Benchmark for C32H22CuN8O4S4 (P1)

Volume. Calculations give 10.95 Å³/atom with r2SCAN+rVV10, 11.08 Å³/atom with rVV10 and 11.07 Å³/atom with PET-OMat-S+D3(BJ) (machine-learned potential). Experiment gives 11.68 Å³/atom (293 K, diffraction).